First-principles data

Calculations on KLaBi intermetallic (I4/mmm) (strained +6.75% in shear between [001] and [100]) with PBE+D4 yield a theoretical band gap E_g of 0.00 eV.
Calculations on Y3AlN4 (Cmmm) (Cmmm order) with SCAN yield a theoretical band gap E_g of 0.82 eV.
With HSE06, we obtain for TiPN3 (Amm2) a theoretical band gap E_g of 1.56 eV.
With LDA, we obtain for ErPtCu4 intermetallic (F-43m) a theoretical band gap E_g of 0.00 eV.
With HSE03, we obtain for GeSiO4 (Cmmm) (-1% biaxial strain parallel to (001)) a theoretical band gap E_g of 4.83 eV.
Calculations on cubic antiperovskite Ca3SnO (strained +2.4% in shear between [001] and [110]) with r2SCAN+D3(BJ) (remark: doubtful: the gap is so narrow that the bands may be crossed or inverted) yield a theoretical band gap E_g of 0.10 eV.
Calculations on W2MoO9 (Cmmm) (+1.2% biaxial strain in the (001) plane) with HSE06@PBE yield a theoretical band gap E_g of 1.84 eV.
Calculations on CoCu intermetallic (Pmmn) with RPBE yield a theoretical band gap E_g of 0.00 eV.
With PBEsol, we obtain for TlKAs2F12 (P-1) a theoretical band gap E_g of 4.71 eV.
Calculations on beryllium fluoride (BeF2) (Fm-3m) with r2SCAN yield a theoretical band gap E_g of 7.28 eV.
With HSEsol, we obtain for gallium aluminum arsenide (Ga2AlAs3) (Imm2) (-0.8% biaxial strain parallel to (001)) a theoretical band gap E_g of 1.71 eV.
With PBE0, we obtain for SnPtS4 (P-3m1) (+0.75% biaxial strain in the (0001) plane) a theoretical band gap E_g of 1.86 eV.
With HSE06, we obtain for Al3InN4 (P-43m) (at 4.5 GPa) a theoretical band gap E_g of 3.87 eV.
Calculations on CrAl3O6 (R3) (at 6 GPa) with SCAN yield a theoretical band gap E_g of 3.81 eV.
Calculations on an isolated sheet of Ga4TeSe2S with LDA yield a theoretical band gap E_g of 1.56 eV.
With LAK, we obtain for zirconium bismuth antimonide (Zr5Bi3Sb) (P63/mcm) a theoretical band gap E_g of 0.00 eV.
Calculations on Ge2SbBiTe5 (P3m1) with HSEsol yield a theoretical band gap E_g of 0.64 eV.
With PBE0, we obtain for wurtzite SiGe (P63mc) (+1.6% biaxial strain parallel to (10-10)) a theoretical band gap E_g of 1.46 eV. Experiment gives Si0.5Ge0.5 (alloy, amorphous) an optical gap of 1.45 eV (film, hydrogenated a-Si,Ge:H, about 50 at.% Ge, glow discharge, Tauc plot).
With PBE0@PBE, we obtain for CdS (P63mc) a theoretical band gap E_g of 2.61 eV. In experiments on CdS (hexagonal (greenockite)), the band gap is 2.42 eV (direct).
Calculations on cadmium zinc sulfide (Cd3ZnS4) (Cm) (uniaxial [100] strain of +1.2%) with HSE06@PBE yield a theoretical band gap E_g of 2.18 eV.
Calculations on Hf2Sn2S7Te (Cm) (at a pressure of 4 GPa) with HSE06 yield a theoretical band gap E_g of 0.53 eV.
With HSE06@PBE, we obtain for Ge3HfO8 (Immm) (uniaxial [010] strain of -1.5%) a theoretical band gap E_g of 3.48 eV.
Calculations on In2GeSiO7 (Cm) with LDA yield a theoretical band gap E_g of 2.33 eV.
With HSE06@PBE, we obtain for gallium aluminum oxide (GaAlO3) (Cm) (-0.8% biaxial strain parallel to (001)) a theoretical band gap E_g of 4.84 eV. In experiments on GaAlO3 (alloy, R-3c), the band gap is 6.45 eV (film, XPS energy-loss onset).
Calculations on TiCrO2Br2 (Pmm2) with vdW-DF-cx+U yield a theoretical band gap E_g of 0.00 eV.
With LDA, we obtain for tungsten molybdenum telluride (W3MoTe8) (P-6m2) a theoretical band gap E_g of 0.71 eV.
With HSE06@PBE, we obtain for chalcopyrite AgInS2 (I-42d) (-2% biaxial strain parallel to (110)) a theoretical band gap E_g of 1.44 eV. As measured, unstrained AgInS2 (chalcopyrite, I-42d) has a band gap of 1.9 eV (298 K, low-temperature form).
With LDA, we obtain for AgAlC2O6 (R-3) a theoretical band gap E_g of 3.06 eV.
Calculations on TaNbO5 (Pm) (+3% biaxial strain in the (001) plane) with HSE06@PBE yield a theoretical band gap E_g of 3.32 eV.
Calculations on neodymium platinum silicide (NdPt2Si2) (I4/mmm) with PBEsol yield a theoretical band gap E_g of 0.00 eV.
Calculations on gallium aluminum nitride (GaAlN2) (P3m1) (+2% biaxial strain in (0001), no Poisson relaxation) with GW (G0W0 from PBE) yield a theoretical band gap E_g of 3.97 eV.
Calculations on W2GeSi3 (Amm2) (+1.6% biaxial strain parallel to (001)) with PW91 yield a theoretical band gap E_g of 0.00 eV.